Calculated properties

NbW2MoS8 (#156) (at 2 GPa) was studied in GFN1-xTB (tight binding), where its volume equals 16 Å³/atom.
Hf3Zr3N4 (Cm) (+1% uniaxial strain along [001]) was studied in GGA-PBEsol, where its longest distance from Zr to its first shell of neighbours equals 2.305 Å and its mean transverse strain equals -0.255 %.
CrSiO4 (#65) was studied in MACE-MPA-0 (machine-learned potential) (remark: without LO-TO splitting), where its top optical phonon equals 771 cm-1.
Ge2Sc2Te5 (P-3m1) was studied in rVV10 (remark: without LO-TO splitting), where its top optical phonon equals 227 cm-1.
Within SCAN, theta-Al2O3 (+1.6% biaxial strain in the (001) plane) is found to have a calculated smallest direct gap of 5.390 eV. In the lab, unstrained Al2O3 (R-3c) shows a band gap of 8.8 eV.
Within PBE+D3(BJ), W4Se5Te3 (#8) (+0.75% uniaxial strain along [001]) (remark: doubtful: the k-points may have missed a band edge, or a crossing of bands) is found to have a mean electron mass of 0.47 m_e.
ScAlN2 (#12) (+3% biaxial strain in the (001) plane) was studied in GW (G0W0 from PBE), where its calculated smallest direct gap equals 2.762 eV.
Within GGA-PBE, MnFe2 (#69) (+1.5% shear strain between [001] and [100]) is found to have a mean distance to the nearest neighbour of 2.426 Å, a shortest distance from Fe to its first shell of neighbours of 2.426 Å and a longest distance from Fe to its first shell of neighbours of 2.480 Å.
SrAl4O7 (#15) (-3.6% uniaxial strain along [100]) was studied in GGA-PBEsol, where its volume equals 13 Å³/atom. When unstrained SrAl4O7 (C2/c) is measured, the volume is 13.03 Å³/atom (diffraction).
Within rev-vdW-DF2, Pb2Si3C3Sn2 (#160) is found to have a density of 6.709 g/cm³, a mean distance to the nearest neighbour of 2.153 Å, a lattice constant a of 3.250 Å, a lattice constant c of 62.67 Å and a mean distance from the Pb site to its first shell of neighbours of 3.082 Å.
Within PET-OMat-S (machine-learned potential), CoPt2Si6 (I4/mmm) (remark: without LO-TO splitting) is found to have a top optical phonon of 399 cm-1.
MnFe2Ni9 (#65) (-1.5% biaxial strain in the (001) plane) was studied in PET-OMat-S (machine-learned potential), where its energy relative to the unstrained cell equals 3.912 meV/atom and its mean in-plane stress, positive in tension equals -3.906 GPa.
Ba2Fe2OS2F2 (I4/mmm) (-2.4% uniaxial strain along [001]) was studied in GGA-PBEsol, where its mean transverse strain equals 0.570 %.
simple cubic Sb was studied in GGA-PBEsol, where its volume equals 29 Å³/atom. Measurements on Sb (Pm-3m) find a volume of 31.55 Å³/atom (diffraction).
Within GGA-PBEsol, CaCu5-type LaCo5 (#191) is found to have an energy of formation of 0.0 eV/atom.
Within GGA-PBEsol, MgCdTe2 (R3m) (remark: doubtful) is found to have a mean electronic relative permittivity of 7.029 and a long-wavelength refractive index (mean over directions) of 2.651.
Zn2SeTe (#160) was studied in GGA-PBEsol, where its calculated band gap equals 0.5 eV. Measurements on ZnSe0.5Te0.5 (alloy, F-43m) find a band gap of 2.12 eV.
PbNbCSn (#156) was studied in PET-MAD-S 1.6 (machine-learned potential) (remark: doubtful: it includes the strain energy of another functional's geometry), where its energy of formation equals 0.3 eV/atom.
ZrNbO4 (#4) was studied in r²SCAN+rVV10 (remark: doubtful), where its density of states within about 0.4 eV of the Fermi level equals 0.393 states/eV per atom.
Within r²SCAN, LaPd3B (Pm-3m) (at 16 GPa) is found to have a lattice constant a of 4.256 Å, a density of 10.10 g/cm³, a mean distance to the nearest neighbour of 2.305 Å, a shortest distance from Pd to its first shell of neighbours of 2.128 Å, a longest distance from Pd to its first shell of neighbours of 2.128 Å and a change in volume of -8.986 %. In experiments on LaPd3B (Pm-3m) at ambient pressure, a = 4.229 Å (diffraction).
A sheet of SnCuO2 was studied in GGA-PBE, where its lattice constant a equals 3.845 Å, its mean distance to the nearest neighbour equals 2.031 Å and its height between the outermost atoms equals 1.537 Å.
Within PBE0@PBE, Sn2S3Se (#156) (+1% biaxial strain in the (0001) plane) is found to have a calculated band gap of 2.2 eV.
Within GGA-PBEsol, a sheet of TaSnTe4 (+2% biaxial strain in its plane) is found to have a mean distance to the nearest neighbour of 2.813 Å, a height between the outermost atoms of 3.402 Å, a shortest distance from Sn to its first shell of neighbours of 2.981 Å and a longest distance from Sn to its first shell of neighbours of 3.043 Å.
Within MACE-MPA-0 (machine-learned potential), YSc4In3N8 (#6) (+2% biaxial strain in the (001) plane) is found to have an energy relative to the unstrained cell of 11.32 meV/atom and a mean in-plane stress, positive in tension of 7.017 GPa.
Within GGA-PBE, TiTaO4 (Cmmm) is found to have a density of states within about 0.2 eV of the Fermi level of 0.536 states/eV per atom, a spin polarisation near the Fermi level of 41.29 % and a largest spin moment on one atom of 0.347 μB.
AlIn3P4 (#215) (+2% uniaxial strain along [110]) was studied in GGA-PBEsol (remark: doubtful), where its static permittivity equals 13.
NaNdS2 (#166) (+1% biaxial strain in the (0001) plane, other dimensions held) was studied in GGA-PBE (remark: without LO-TO splitting), where its top optical phonon equals 238 cm-1.
Ba2NF (#164) (+3% biaxial strain in the (0001) plane) was studied in GGA-PBE, where its static permittivity equals 29.
Within r²SCAN, YScSi2O7 (C2) is found to have a volume of 12 Å³/atom.
Within MACE-MPA-0 (machine-learned potential), cubic ScN is found to have a shear modulus (Hill average) of 163.7 GPa, a Young's modulus (Hill average) of 381.8 GPa, an elastic constant C11 of 384.1 GPa, an elastic constant C12 of 94.14 GPa, an elastic constant C44 of 177.4 GPa and a Poisson's ratio (Hill average) of 0.167.
Within GGA-PBEsol, MgCd2CoO4 (#8) is found to have a volume of 14 Å³/atom.
YLuO3 (#164) (+0.5% biaxial strain in the (0001) plane) was studied in GGA-PBEsol, where its energy relative to the unstrained cell equals 0.546 meV/atom and its mean in-plane stress, positive in tension equals 1.526 GPa.